Calculated properties

monoclinic GeSi$_{3}$C$_{3}$Sn [Pm, No. 6], (010) in-plane biaxial strain of -1.6% by DFT (LDA) => computed band-gap energy 0.00 eV
TiGaP [P-62m] by MACE-MPA-0 (machine-learned potential) => lowest zone-centre optic mode frequency (negative when imaginary) 70.47 cm-1
rhombohedral ZnMnSSe [R3m, No. 160] by DFT-r2SCAN (remark: doubtful: it includes the strain energy of another functional's geometry) => ΔE$_{f}$ -0.78 eV atom⁻¹
trigonal Fe$_{3}$CoNi$_{2}$ [P3m1, No. 156] by EAM (force field) => cell volume per atom 11.3 Å3/atom
SiGe [P-3m1], on the lattice of SiSn by DFT-PBE (remark: without LO-TO splitting) => maximum zone-center phonon frequency (no LO-TO splitting) 366 cm-1; vs observed: Si0.5Ge0.5 (diamond-type random alloy, Fd-3m): highest zone-centre phonon 490 cm⁻¹ (film, 300 K, Raman scattering)
rhombohedral Si$_{2}$GeSn [R3m, No. 160], -0.5% strain applied along the [0001] axis by DFT-PBEsol => electronic density of states near the Fermi level (within about 0.2 eV) 0.058 states/eV per atom
rhombohedral TiMo$_{3}$ [R$\bar{3}$m, No. 166] by MACE-MPA-0 (machine-learned potential) (remark: without LO-TO splitting) => maximum zone-center phonon frequency (no LO-TO splitting) 260 cm-1
cubic Li$_{2}$PdIn [F$\bar{4}$3m, No. 216] by DFT-PBEsol => electronic density of states near the Fermi level (within about 0.2 eV) 0.366 states/eV per atom, avg. Fermi velocity v$_{F}$ 8.963 10⁵ m/s, direction-averaged ω$_{p}$ 7.234 eV, ρ × λ (directional average) 8.914 10⁻¹⁶ Ω m²